Computed values

Q: What does sX-LDA give for the CsAcSSe(11-20) surface (space group R3m, rhombohedral) (film 4.5 angstroms in thickness)?
A: The ionization energy is 5.1 eV.

Q: What does r2SCAN give for neutral Ti(Al) in BaAl2Ti2O8 (space group P-3, trigonal) (pure-element reservoirs, 26-atom supercell)?
A: The defect formation energy is 1.3 eV.

Q: What does vdW-DF2 give for Sr substituting for La in La2CuO4 (space group Cmce) (1 in 8) (remark: doubtful: it includes the strain energy of another functional's geometry)?
A: The substitution energy is 2.2 eV.

Task: estimate the r2SCAN result for neutral V(C) (site 4 of 6) in Hf7TaC6N2 (space group Cm, monoclinic) (48-atom supercell).
Answer: mean outward shift of the defect site's first shell of neighbours 0.119 Å and largest shift of a host atom 0.161 Å

Task: estimate the PBEsol result for Ti2S3 (space group R-3, rhombohedral).
Answer: density of states within about 0.4 eV of the Fermi level 0.595 states/eV per atom

Q: What does r2SCAN+SOC give for Al(C) (site 1 of 2) in Si6C (space group R3m, rhombohedral) (1 out of 8)?
A: The density of states within about 0.4 eV of the Fermi level is 0.120 states/eV per atom.

Task: estimate the PBEsol result for the TaMn2Ge(110) surface (space group Fm-3m, cubic) (film 6.2 angstroms in thickness).
Answer: work function 4.6 eV

Q: What does HSE06 give for the Ba3O(110) surface (space group Cmme, orthorhombic) (film 9.0 angstroms in thickness)?
A: The density of states within about 0.2 eV of the Fermi level is 0.848 states/eV per atom.

Task: estimate the HSE06 result for neutral Si(Ge) in HfGe2Si3N8 (space group R-3m, rhombohedral) (pure-element reservoirs, 28-atom supercell).
Answer: defect formation energy -1.8 eV

Q: What does optB88-vdW give for the Ca2MgSbBi(010) surface (space group Cmc21, orthorhombic) (film 8.7 angstroms in thickness)?
A: The ionization energy is 3.1 eV.

Task: estimate the HSE06 result for Zn2Sn2PBi3 (space group C2) (remark: doubtful).
Answer: computed band gap 0.2 eV

Q: What does WC give for the InGaTe3(100) surface (space group C2, monoclinic) (film 12.8 angstroms in thickness)?
A: The electron affinity is 4.5 eV.

Q: What does PBEsol give for CaPtPdGa2 (space group P4/nmm, tetragonal)?
A: The volume is 18 Å³/atom.

Task: estimate the LDA result for MnCo4Ga5 (space group P4/mmm, tetragonal).
Answer: net moment 0.2 μB/atom

Q: What does vdW-DF3-opt2 give for the Sc6FeSe2(10-10) surface (space group P-62m, hexagonal) (film 12.7 angstroms in thickness)?
A: The computed band gap is 0.0 eV.

Task: estimate the r2SCAN result for B substituting for C (site 3 of 3) in Si6C5Ge (space group C222) (1 in 20).
Answer: lattice constant a 4.552 Å, lattice constant b 13.75 Å, lattice constant c 4.551 Å, mean distance from the doped site to its 4 nearest neighbours 1.999 Å and change in volume per atom 0.615 %

Q: What does r2SCAN give for Cu substituting for Cd (site 1 of 6) in Cd2SSe (space group Pm) (1 in 12)?
A: The lattice constant a is 7.261 Å, the lattice constant b is 4.195 Å, the lattice constant c is 10.36 Å, the mean distance from the doped site to its 4 nearest neighbours is 2.400 Å and the change in volume per atom is -2.837 %.

Q: What does HSE06 give for Br substituting for O in GdVO4 (space group I41/amd) (1 in 24) (remark: doubtful: it includes the strain energy of another functional's geometry)?
A: The substitution energy is 4.0 eV.

Task: estimate the HSE06 result for the In2ZrF6(010) surface (space group C2/m, monoclinic) (film 15.5 angstroms in thickness).
Answer: surface energy 0.1 J/m2

Q: What does r2SCAN give for Ta(Nb) (site 2 of 5) in Nb14MoIn (space group P4/mmm, tetragonal) (1 out of 28)?
A: The lattice constant a is 6.609 Å, the lattice constant c is 6.611 Å, the mean distance from the doped site to its 8 nearest neighbours is 2.923 Å and the change in volume per atom is -0.039 %.

Q: What does r2SCAN give for neutral Sb(P) (site 2 of 3) in InAlPSb (space group Pmm2, orthorhombic) (24-atom supercell)?
A: The mean outward shift of the defect site's first shell of neighbours is 0.189 Å and the largest shift of a host atom is 0.213 Å.

Task: estimate the HSE06 result for FrNaH2 (space group P4/nmm, tetragonal).
Answer: computed band gap 3.4 eV

Q: What does HLE17 give for Fe2AlB2 (space group Cmmm)?
A: The density of states within about 0.4 eV of the Fermi level is 0.265 states/eV per atom, the spin polarisation near the Fermi level is -11.84 % and the largest spin moment on one atom is 1.630 μB.
In the lab, Fe2AlB2 (Cmmm) shows an ordered moment of 1.4 μB (orthorhombic AlFe2B2 type, for Fe, neutron powder diffraction).

Q: What does MS0 give for the BaAu2Al3(110) surface (space group C2/m, monoclinic) (film 4.2 angstroms in thickness) (remark: doubtful: it includes the strain energy of another functional's geometry)?
A: The surface energy is 0.9 J/m2.

Q: What does v2-sregTM give for Mn3Fe2Co3 (space group Pmm2, orthorhombic) (remark: doubtful)?
A: The net moment is 0.2 μB/atom.

Q: What does PBEsol give for Cs4F3Br (space group Pmmm)?
A: The volume is 32 Å³/atom.

Q: What does HSE06 give for VZn2Ga (space group P4/mmm, tetragonal)?
A: The elastic constant C33 is 229.1 GPa, the elastic constant C44 is 87.49 GPa, the Poisson's ratio (Hill average) is 0.238, the longitudinal speed of sound in a polycrystal is 5.615 km/s, the transverse speed of sound in a polycrystal is 3.294 km/s and the elastic Debye temperature is 452.2 K.

Task: estimate the PBEsol result for the (010) surface of LiC2HO2 (space group P-1) (14.1 Å film).
Answer: ionization energy 6.3 eV

Task: estimate the HSE06 result for a neutral Sn-on-Ga antisite in ZnGa2SnO6 (space group P-3m1) (40-atom cell, from the pure elements) (remark: doubtful: it includes the strain energy of another functional's geometry).
Answer: defect formation energy 2.5 eV

Task: estimate the r2SCAN result for La2Pt3NiIn2 (space group P3m1, trigonal).
Answer: density of states within about 0.2 eV of the Fermi level 0.490 states/eV per atom

Q: What does EV93 give for LaIr2Ge2 (space group P4/nmm, tetragonal)?
A: The density of states within about 0.4 eV of the Fermi level is 0.523 states/eV per atom.

Task: estimate the PBEsol result for neutral Vac(Ti) in TiV2Co9 (space group P4/mmm, tetragonal) (pure-element reservoirs, 48-atom supercell).
Answer: defect formation energy 4.5 eV